First-principles data

At the PBEsol level, the thallium mercury telluride Tl$_2$HgTe$_2$ (No. 11) shows a lowest ω$_{opt}$(Γ) (< 0 if imaginary) of 10.51 cm⁻¹.
According to r²SCAN, Mg4LaCd (P4/mmm) (remark: without LO-TO splitting) has a highest optical phonon frequency at Γ of 234 cm⁻¹.
According to HISS, B2 NiMn has a volume of 13.0 A^3/atom. As measured, NiMn (Pm-3m) has a volume of 13.23 Å³/atom (diffraction).
According to PET-MAD-S 1.6 (machine-learned potential), the lanthanum gold sulfide LaAuS$_2$ (No. 166) has a lowest ω$_{opt}$(Γ) (< 0 if imaginary) of 47.97 cm⁻¹.
At the LDA level, Ca$_4$Ru intermetallic (No. 221) shows a volume of 31.0 A^3/atom.
According to PBEsol, Cd3Al3SbAs2Se3 (Cm) (remark: doubtful) has a static dielectric constant κ of 11.9.
According to HSE06, CdPd$_2$Cu intermetallic (No. 225) has a bulk modulus K of 129 GPa.
According to RPA@r2SCAN, the zinc tin nitride ZnSnN$_2$ (No. 166) has a ΔH$_f$ of 0.12 eV per atom.